Calculated properties

Within rev-vdW-DF2, KSbO3 in R-3 is found to have an average volume per atom of 16 A^3/atom. Experiment gives it a volume of 15.11 Å³/atom (diffraction).
The (130) surface of CaMg2Zr3N6 in Fddd was studied in r2SCAN, where its IP equals 3.8 eV.
Within r2SCAN, Sc6Ni13Pt3Si7 in R3m (remark: the magnetic order is undecided) is found to have a largest atom-resolved magnetic moment of 0.07 μ_B, a magnetization of 0.02 T, a Fermi-level spin polarization magnitude of 6 % and an energy of the lowest non-ferromagnetic order relative to the ferromagnetic state of 0.0 meV per magnetic atom.
The (100) facet of AgHF2 in I4/mcm was studied in r2SCAN, where its surface energy equals 0.3 J/m².